* Pm$_{30}$CdN$_{30}$S in R-3: DFT-r2SCAN mean atomic volume 16.7 Å³/atom
* Zr$_5$Ni$_2$ in P6$_3$/mmc: DFT-r2SCAN B$_0$ 115 GPa
* NaCaO(OH) in P2$_1$: r2SCAN+rVV10 mean atomic volume 11.1 Å³/atom
* Ir2Cu3 in P4/nmm: DFT-r2SCAN B$_0$ 222 GPa
* (010) ordered Pd$_2$In$_{0.5}$Al$_{0.5}$ surface in Pmn2$_1$: r2SCAN+rVV10 surface energy per unit area 1.77 J/m2
* pyrochlore dysprosium stannate: DFT-HSE06 (remark: 4f levels left out) calculated smallest direct gap 4.54 eV
* Ti$_2$CO in P4/mmm: DFT-r2SCAN G-modulus 174 GPa, Young's modulus of elasticity 426 GPa
* ordered RuGa$_{0.5}$Al$_{0.5}$ in Fm-3m: DFT-r2SCAN B$_0$ 226 GPa
* (210) AcAg$_2$Cd$_8$Tl surface in I4$_1$/amd, slab: large: RPBE (remark: relaxed again to a volume 9% larger than its try's) hydrogen adsorption energy calculated with the RPBE functional 0.07 eV, CO adsorption energy using the revised PBE functional of Hammer, Hansen and Nørskov -0.49 eV, E$_{ads}$(H) − E$_{ads}$(CO) (RPBE) 0.55 eV
* Y6Ge17 in P-62m: DFT-r2SCAN B$_0$ 71 GPa
* (01-1) Fe$_3$Al$_3$Si$_2$ surface in P1: DFT-r2SCAN surface energy per unit area 1.84 J/m2
* Cs2TeO3 in P321: DFT-r2SCAN ΔH$_f$ -1.61 eV/atom
* L12 FePd$_3$: DFT-r2SCAN G-modulus 73 GPa, Young's modulus of elasticity 195 GPa
* delafossite CuRhO$_2$ in R-3m: r2SCAN+U mean atomic volume 11.7 Å³/atom [lab value: volume 11.71 Å³/atom (diffraction)]
* MnTi$_3$Te$_6$ in R-3: DFT-r2SCAN site magnetic moment (max.) 4.25 μB, μ$_{0M}$ 0.13 T, magnitude of the spin polarisation of the Fermi-level density of states 84 %, energy of the lowest non-ferromagnetic order relative to the ferromagnetic state 11 meV per magnetic atom
* Pd$_4$Pt$_5$Bi in I4/mmm: r2SCAN+rVV10 G-modulus 52 GPa, Young's modulus of elasticity 144 GPa